Calculated properties

| Crystal | Space group | Case | Theory | Remark | Result | experiment |
|---|---|---|---|---|---|---|
| Cs2AgBiBr6 | Fm-3m | -2.25% uniaxial strain along [111], other dimensions held | DFT (PBEsol) | - | mean nearest-neighbour distance 2.970 Å; shortest Bi–X distance (X in the first shell) 2.826 Å; largest Bi–ligand distance in the first coordination shell 2.826 Å | - |
| ZnGeAs2 | R3m | - | DFT (PBE) | - | mean atomic volume 24.0 Å^3/atom | ZnGeAs2 (I-42d): volume = 22.40 Å³/atom (diffraction) |
| Pd₅NiGe₃ | Amm2 | - | DFT (PBE) | doubtful: it includes the strain energy of another functional's geometry | heat of formation -0.41 eV/atom | - |
| Hf₄CN₂ | Cmme | at 2.5 GPa | DFT (PBEsol) | - | density of states within about 0.4 eV of the Fermi energy 0.464 states/eV per atom | - |
| lutetium tantalate | Cmmm | - | DFT (LDA) | doubtful | hole effective mass (harmonic mean over directions) 3.141 m_0 | - |
| Na3V2FeO6 | C2/m | - | PBE+U | - | unit-cell parameter a 14.02 Å; lattice constant b 3.055 Å; lattice constant c 6.478 Å; conventional unit-cell parameter β 107.5 ° | - |
| w-boron nitride | P6₃mc | - | DFT (r2SCAN) | without LO-TO splitting | highest phonon wavenumber at q = 0 (without LO–TO splitting) 1142 cm-1 | BN (hexagonal layered (h-BN), P63/mmc): highest zone-centre phonon = 1365 cm⁻¹ (powder, Raman spectroscopy) |
| zircon-type hafnium silicate | - | - | DFT (r2SCAN) | doubtful | electron band mass 4.52 m_0 | - |
| TaNb₂PO₁₀ | Pm | - | DFT (r2SCAN) | - | calculated density 4.364 g/cm³; mean nearest-neighbour distance 1.768 Å; unit-cell parameter a 5.460 Å; lattice constant b 3.419 Å; lattice constant c 11.43 Å; conventional unit-cell parameter β 96.00 ° | - |
| SnSi11 | Cm | -1.5% biaxial strain in the (001) plane | DFT (PBEsol) | - | mean atomic volume 20.7 Å^3/atom | - |
| SiC7 | P-43m | +2% biaxial strain in the (001) plane | DFT (LDA) | - | calculated band gap E_g 2.44 eV | - |
| MgCd2ZnS4 | Pm | +2.4% biaxial strain in the (001) plane | DFT (PBEsol) | - | mean atomic volume 23.3 Å^3/atom | - |
| Sc₅Al₂N₇ | C2/m | - | DFT (PBEsol) | - | mean atomic volume 10.5 Å^3/atom | - |
| anatase-type tin dioxide | - | -3% uniaxial strain along [110], other dimensions held | DFT (PBEsol) | - | minimum optical phonon frequency ω_min at the Γ point (imaginary modes negative) 141.8 cm-1; average ε_∞ 4.043; polarization-averaged long-wavelength refractive index 2.011 | unstrained SnO2 (rutile, P42/mnm): electronic permittivity = 4; unstrained SnO2 (tetragonal, P42/mnm): refractive index = 1.997 (293 K) |
| γ-TiCu | - | at 12 GPa | EAM (force field) | - | mean atomic volume 13.5 Å^3/atom | TiCu (P4/nmm) at ambient pressure: volume = 14.22 Å³/atom (diffraction) |
| Ag₉Au₅ | P3m1 | - | PET-OMAD-S (machine-learned potential) | - | mean atomic volume 16.7 Å^3/atom | - |